Simulation summary

When RuMn3S8 in R-3 is calculated with DFT-PBEsol, the density ρ is 5.284 g/cm3, the average nearest-neighbor distance is 2.256 angstrom, the cell length a is 7.734 angstrom, the lattice parameter c is 9.508 angstrom and the average distance from the S site to its 4 nearest neighbors is 2.273 angstrom.
We ran DFT-PBEsol on Au6GaAlF12 in R-3m (at 10 GPa) and found that its volume strain ε_V is -8.940 %.
We ran HSE06@PBE on CdZnSn2O6 in R3 (+2.25% shear, axes [1-100] and [0001]) and found that its theoretical band gap E_g is 2.99 eV.
When SiSn in P63/mmc is calculated with DFT-r2SCAN, the formation energy is 0.50 eV/atom.
We ran DFT-PBE on VMn2Si2P10 in C2/c and found that its formation energy is -0.28 eV/atom.
We ran rSCAN on rutile germanium(IV) oxide and found that its min. optical phonon freq. at Γ (imag. as negative) is 160.8 cm-1.
We ran DFT (LDA) on ScAgSe2 in R3m and found that its average electron effective mass is 0.61 m₀.
We ran MACE-MPA-0 (machine-learned potential) on a two-dimensional structure of aluminium monosulfide (with the lattice vectors of GaS) (remark: without LO-TO splitting) and found that its highest-frequency Γ mode without LO–TO splitting is 424 cm-1.
When CrMoN2 in Pmm2 is calculated with DFT-PBE, the mean density of states in a window of roughly ±0.2 eV centred on E_F is 0.655 states/eV per atom and the mean magnitude of the group velocity on the Fermi surface is 3.377 10⁵ m/s.
We ran PET-OMat-S+D3(BJ) (machine-learned potential) on ScAsSe2Te in R3m (with the lattice vectors of ScSbSe2Te) (remark: without LO-TO splitting) and found that its highest-frequency Γ mode without LO–TO splitting is 246 cm-1.
When SnSiGeO6 in P1 (biaxially strained by -1.5% in the (001) plane) is calculated with r2SCAN+rVV10, the average electron effective mass is 0.46 m₀.
We ran DFT-r2SCAN on Ta3NbO8 in P2/m (remark: doubtful: it includes the strain energy of another functional's geometry) and found that its formation energy is -2.80 eV/atom.
When MgRh4O8 in R3m is calculated with MACE-MPA-0 (machine-learned potential) (remark: without LO-TO splitting), the highest-frequency Γ mode without LO–TO splitting is 532 cm-1.
We ran PBE0@PBE on YNbN2S in P-6m2 (-0.5% uniaxial strain along [0001]) and found that its theoretical smallest valence-to-conduction band gap at the same k-point is 2.145 eV.
We ran DFT-PBEsol on Cs2SnGeCl6 in P4/mmm (remark: without LO-TO splitting) and found that its highest-frequency Γ mode without LO–TO splitting is 235 cm-1.
We ran DFT (LDA) on AlInAs2 in P-3m1 and found that its formation energy is 0.03 eV/atom.
We ran HSE06@PBE on CdZnSSe in P3m1 (biaxially strained by -1% in the (0001) plane) and found that its theoretical smallest valence-to-conduction band gap at the same k-point is 1.343 eV. In the lab, Cd0.5Zn0.5S0.5Se0.5 (wurtzite, P63mc) shows a band gap of 2.43 eV (film, 300 K, optical transmission).
We ran DFT-PBEsol on a two-dimensional structure of moly disulfide (ε_biax = +1% in plane) and found that its min. optical phonon freq. at Γ (imag. as negative) is 282.2 cm-1.
We ran DFT-r2SCAN on a sheet of GaS and found that its electron affinity is 3.70 eV.
We ran PBE+D3(BJ) on MgSnO3 in P4mm (on the lattice of MgGeO3) and found that its average nearest-neighbor distance is 1.947 angstrom and its average distance from the Sn site to its 5 nearest neighbors is 1.943 angstrom.
When Cs2SeBrF6 in Fm-3m is calculated with optB88-vdW, the mean atomic volume is 22.1 A^3/atom.
When GaBSb2 in R3m is calculated with DFT-r2SCAN, the formation energy is 0.22 eV/atom.
When Ta2MoN3 in P-62m is calculated with MACE-MPA-0 (machine-learned potential) (remark: without LO-TO splitting), the highest-frequency Γ mode without LO–TO splitting is 437 cm-1.
We ran DFT-PBE on DyFe8Co4 in I4/mmm and found that its formation energy is -0.03 eV/atom.